Simulation summary

According to DFT (r2SCAN), LiNa₂H₂At in I4/mmm, #139 has a volume per atom of 18.7 Å^3/atom. According to hybrid DFT (HSE06), MgLu2HfO6 in R-3 has a volume per atom of 12.5 Å^3/atom. According to r2SCAN+rVV10+SOC, hexagonal WSi₂ in P6₂22, #180 has a volume per atom of 13.3 Å^3/atom. In experiments on WSi2 (I4/mmm), the volume is 13.48 Å³/atom (diffraction). At the hybrid DFT (HSE06) level, Cs2Ag2HfSe2S2 in C2 shows a volume per atom of 31.6 Å^3/atom. At the MACE-MPA-0 (machine-learned potential) level, Sn₂Bi₂O₇ in C2/m, #12 shows a volume per atom of 17.7 Å^3/atom. According to DFT (r2SCAN), Al₃GaAs₂PSb in Pm, #6 has a volume per atom of 23.8 Å^3/atom. At the PET-OMAD-S (machine-learned potential) level, Y3Zn2CdIn6 in C2/m shows a volume per atom of 22.3 Å^3/atom. According to DFT (PBEsol), Zn₂SSe in R3m, #160 has a volume per atom of 20.7 Å^3/atom. According to PBEsol+D3(BJ), beta-AlAgO₂ has a volume per atom of 12.3 Å^3/atom. Experiment gives AlAgO2 (Pna21) a volume of 12.73 Å³/atom (diffraction). According to DFT-LDA, ScGe₂GaSe₅ in P3m1, #156 has a volume per atom of 22.2 Å^3/atom. At the DFT (PBEsol) level, Al₂In₃P₃As₂ in Imm2, #44 (+2% biaxial strain in the (001) plane) shows a volume per atom of 24.7 Å^3/atom. At the hybrid DFT (HSE06) level, Cu₄CoTa in F4̄3m, #216 (remark: doubtful: a missing or small moment may come from starting with too little spin, or none) shows a volume per atom of 12.3 Å^3/atom. At the DFT (PBEsol) level, GaCsSe₂ in C2/c, #15 shows a volume per atom of 33.3 Å^3/atom. At the DFT (r2SCAN) level, pyrite-type GeN₂ shows a volume per atom of 8.5 Å^3/atom. At the DFT (r2SCAN) level, Cu₁₀RhPt in C2/m, #12 shows a volume per atom of 12.0 Å^3/atom. According to DFT (PBEsol), Y₃As₂Bi in P3̄m1, #164 has a volume per atom of 25.7 Å^3/atom. At the MS-B86bl level, Mg₃YCa₂ in P4/mmm, #123 shows a volume per atom of 30.9 Å^3/atom. At the DFT (r2SCAN) level, Cs₃F₂Br in P3̄m1, #164 shows a volume per atom of 32.9 Å^3/atom. According to DFT (PBEsol), WFe2Ni in P4/mmm has a volume per atom of 11.4 Å^3/atom. According to hybrid DFT (HSE06), PbB₂HfSe₆ in R3̄, #148 has a volume per atom of 25.4 Å^3/atom. According to TM, TaTlF₆ in R3̄, #148 has a volume per atom of 25.6 Å^3/atom. At the HSE12 level, Heusler SnRh₂Mn in Fm3̄m, #225 shows a volume per atom of 15.3 Å^3/atom. Experimentally, SnRh2Mn (Fm-3m) has a volume of 15.20 Å³/atom (diffraction). According to hybrid DFT (HSE06), InWHf₂ in P4/mmm, #123 has a volume per atom of 20.1 Å^3/atom. According to vdW-DF2, AlMo₃Zr₃Ta in R3, #146 has a volume per atom of 19.6 Å^3/atom.